Calculated properties

Within DFT (PBE), tetragonal Mg2PbSn2S5 (No. 139) (biaxial ε∥ = +1%, (001) plane) is found to have a unit-cell edge length a of 4.098 Å, a c-axis length of 27.92 Å, a density ρ of 4.628 g/cm^3, a mean nearest-neighbor separation of 2.636 Å, a shortest Mg–neighbor distance in the first coordination shell of 2.496 Å and a longest Mg bond length in the first coordination shell of 2.899 Å. hexagonal MoRu3 (No. 194) (biaxial ε∥ = +1.5%, (0001) plane) was studied in DFT (r2SCAN), where its unit-cell edge length a equals 5.542 Å, its c-axis length equals 4.288 Å, its density ρ equals 11.62 g/cm^3, its mean nearest-neighbor separation equals 2.673 Å, its shortest Ru–neighbor distance in the first coordination shell equals 2.673 Å and its longest Ru bond length in the first coordination shell equals 2.775 Å. Experiment gives unstrained AgTaO3 (perovskite type) a density of 9.244 g/cm³ (X-ray cell volume). Within DFT (PBEsol), AgTaO3 (R-3c) (+1.5% uniaxial strain along [0001]) is found to have a unit-cell edge length a of 5.449 Å, a c-axis length of 14.03 Å, a density ρ of 9.305 g/cm^3, a mean nearest-neighbor separation of 2.066 Å, a shortest Ta–neighbor distance in the first coordination shell of 1.995 Å and a longest Ta bond length in the first coordination shell of 1.995 Å. Within DFT (PBE), rhombohedral Ga4Al3P3As4 (No. 160) is found to have a unit-cell edge length a of 3.989 Å, a c-axis length of 68.37 Å, a density ρ of 3.978 g/cm^3 and a mean nearest-neighbor separation of 2.420 Å. orthorhombic BiVTe4 (No. 65) (at a pressure of 0.5 GPa) was studied in DFT (PBE), where its unit-cell edge length a equals 9.605 Å, its unit-cell edge length b equals 9.784 Å, its c-axis length equals 4.304 Å, its density ρ equals 6.325 g/cm^3, its mean nearest-neighbor separation equals 2.757 Å and its average of the 6 shortest interatomic distances from the Bi site equals 3.109 Å. In experiments on NiAs (Cmc21), a = 10.857, b = 6.268, c = 5.034 Å (diffraction, on the paper's own axes). In experiments on NiAs (niccolite, P63/mmc), the density is 7.8 g/cm³ (specific gravity). orthorhombic NiAs (No. 36) was studied in DFT (PBEsol), where its unit-cell edge length a equals 10.79 Å, its unit-cell edge length b equals 6.223 Å, its c-axis length equals 4.956 Å, its density ρ equals 8.002 g/cm^3, its mean nearest-neighbor separation equals 2.386 Å and its shortest distance between nickel and a neighbouring atom equals 2.384 Å. Within DFT (r2SCAN), orthorhombic ordered Ta0.5Nb0.5As (No. 44) (biaxial ε∥ = -0.5%, (001) plane) is found to have a unit-cell edge length a of 3.425 Å, a unit-cell edge length b of 3.439 Å, a c-axis length of 11.82 Å, a density ρ of 10.11 g/cm^3, a mean nearest-neighbor separation of 2.615 Å and a shortest Nb–neighbor distance in the first coordination shell of 2.617 Å. LiAg3Br4 (C2/m) was studied in DFT (PBE), where its unit-cell edge length a equals 13.56 Å, its unit-cell edge length b equals 4.085 Å, its c-axis length equals 7.100 Å, its density ρ equals 5.573 g/cm^3, its mean nearest-neighbor separation equals 2.860 Å and its conventional-cell β equals 99.94 deg. Measurements on Cu2MnSnS4 (I-42m) find a = 5.518, c = 10.807 Å (polycrystal) and a density of 4.343 g/cm³ (tetragonal, X-ray density). Within DFT (PBEsol), stannite Cu2MnSnS4 (I-42m) is found to have a unit-cell edge length a of 5.428 Å, a c-axis length of 10.70 Å, a density ρ of 4.520 g/cm^3, a mean nearest-neighbor separation of 2.311 Å, a shortest S–neighbor distance in the first coordination shell of 2.280 Å and a longest S bond length in the first coordination shell of 2.455 Å. Within DFT (PBEsol), Ti4InAlC2 (P-6m2) is found to have a unit-cell edge length a of 3.075 Å, a c-axis length of 13.83 Å, a density ρ of 5.240 g/cm^3, a mean nearest-neighbor separation of 2.306 Å, a shortest C–neighbor distance in the first coordination shell of 2.092 Å and a longest C bond length in the first coordination shell of 2.107 Å. tetragonal Sr2HfRuO6 (No. 123) (at a pressure of 2.5 GPa) was studied in DFT (PBE), where its unit-cell edge length a equals 4.023 Å, its c-axis length equals 8.093 Å, its density ρ equals 6.984 g/cm^3, its mean nearest-neighbor separation equals 2.164 Å, its shortest Sr–neighbor distance in the first coordination shell equals 2.809 Å and its longest Sr bond length in the first coordination shell equals 2.898 Å. In the lab, Cs2ZrI6 (Fm-3m) shows a = 11.613 Å (K2PtCl6 type). vacancy-ordered double perovskite Cs2ZrI6 was studied in DFT (PBEsol), where its unit-cell edge length a equals 11.52 Å, its density ρ equals 4.854 g/cm^3, its mean nearest-neighbor separation equals 3.119 Å, its shortest I–neighbor distance in the first coordination shell equals 2.846 Å and its longest I bond length in the first coordination shell equals 2.846 Å.